crystal & space group & system & measured & method & calculated smallest direct gap [eV] \\
\hline
C2H16B9N & P2_1 & - & - & HSE06+D3(BJ) & 4.534 \\
O12Sn3SrTi4 & Amm2 & at 16 gigapascals & - & GW (G₀W₀@r2SCAN) & 2.264 \\
β-InSe & P6_3/mmc & -2% [0001] uniaxial strain & InSe (P63/mmc): band gap = 1.34 eV (as the energy of the lowest free exciton, at 17 K, by optical absorption, on a single crystal) & SCAN & 0.583 \\
BiSbTe & Pnma & - & - & HSE06 & 0.418 \\
Al2Se3 & Pna2_1 & at 6 gigapascals & Al2Se3 (wurtzite, P63mc) at ambient pressure: band gap = 3.1 eV (298 K) & SCAN & 1.308 \\
orthorhombic AgCNS & - & - & - & DD-RSH-CAM & 4.761 \\
C8H9NSe & P-1 & - & - & LDA & 1.940 \\
B4P3As & I-42m & -3% uniaxial strain along [001], other dimensions held & - & GFN1-xTB (tight binding) & 1.452 \\